First-principles data

| crystal | space group | method | remark | theoretical band gap [eV] | experimental value |
|---|---|---|---|---|---|
| Cd₂ZnTe₂Se | No. 44 | DD-r2SCANH with spin-orbit coupling | - | 1.5 | - |
| YTiNi | No. 129 | revTPSS | - | 0.0 | - |
| SrGdCuSe₃ | No. 62 | DFT-HSE06 | - | 1.9 | - |
| AgCu₇P₈N₁₆ | No. 82 | B3LYP | - | 4.0 | - |
| SrMn₂As₂ | No. 139 | DFT-r2SCAN | - | 0.5 | - |
| Nd3Au3Sb4 | I-43d | HSE06+D3 | 4f levels left out | 0.9 | - |
| Zn₂GaO₂N | No. 36 | DFT-HSE06 | - | 2.6 | - |
| Ac7Rh5 | C2/m | DFT-r2SCAN | - | 0.0 | - |
| La₃SbS₆ | No. 36 | an optimally tuned hybrid with spin-orbit coupling | - | 2.2 | - |
| calcite-type gallium borate | No. 167 | G0W0 with spin-orbit coupling | - | 7.4 | - |
| K₂Cu₂ThS₄ | No. 12 | DFT-HSE06 | - | 2.1 | optical gap 2.17 eV (at an unstated temperature, by optical spectroscopy) |
| stannite Cu2CdSiTe4 | I-42m | DD-r2SCANH with spin-orbit coupling | - | 1.1 | - |
| Be₂GeSiP₄ | No. 82 | G0W0 with spin-orbit coupling | - | 1.8 | - |
| SrAg₇Au₈F₃₂ | No. 97 | PBE0 | - | 0.0 | - |
| Ca₃CoMnO₆ | No. 167 | DFT-HSE06 | - | 3.7 | Ca3CoMnO6 (R-3c): band gap 1.73 eV (film, UV-visible absorption) |
| InCr₄Se₈ | No. 216 | DFT-HSE06 | - | 0.0 | - |
| Tl₃InS₂ | No. 156 | DFT-HSE06 | - | 0.0 | - |
| Zn₂Ti₃O₈ | No. 212 | DFT-HSE06 | - | 4.5 | - |
| Ge₃P₄ | No. 215 | DFT-HSE06 | - | 0.8 | - |
| NaAlTe₃ | No. 14 | DFT-HSE06 | - | 1.7 | - |
| SrNdCuS₃ | No. 62 | DD-r2SCANH | 4f levels left out | 2.1 | band gap 1.94 eV (powder, diffuse reflectance) |
| MgAl | No. 123 | DFT-r2SCAN | - | 0.0 | MgAl (phase not stated): band gap 0 eV (metallic, no gap) |
| Si3Te2S | P-3m1 | DFT-HSE06 | - | 0.0 | - |
| CdRu₁₅C₆₄O₆₄ | No. 12 | DFT-HSE06 | - | 2.9 | - |
| Ca4CuGa3 | Pmm2 | r2SCANh | - | 0.0 | - |
| spinel ZnIn2O4 | Fd-3m | DD-RSH-CAM with spin-orbit coupling | - | 4.2 | - |
| WTe₄O₅F₂₀ | No. 2 | G0W0 with spin-orbit coupling | - | 6.8 | - |
| Hg₃BeTe₄ | No. 121 | G0W0 with spin-orbit coupling | - | 0.7 | - |
| Ag3AsS4 | Pmn21 | DFT-HSE06 | - | 1.7 | - |
| Ca₂Ga₂GeO₇ | No. 4 | DFT-HSE06 | - | 5.0 | - |
| K₂CdGeTe₄ | No. 121 | DFT-HSE06 | - | 1.2 | - |
| Sr₃Ga₂O₆ | No. 139 | G0W0 with spin-orbit coupling | - | 3.5 | - |